Computed values

wolframite-type magnesium wolframate (space group P2/c, no. 13); PET-OMat-S (machine-learned potential); atomic volume 11 Å3/atom; vs measured: volume = 11.00 Å³/atom (diffraction)
monoclinic Mg3GeO4 (space group Cm, no. 8); rev-vdW-DF2; atomic volume 11 Å3/atom
orthorhombic CrCu2Ca2O5 (space group Cmmm, no. 65); PBE+U; atomic volume 12 Å3/atom
BaZnSe2 (space group R-3m), at 6 GPa; DFT (PBE); atomic volume 25 Å3/atom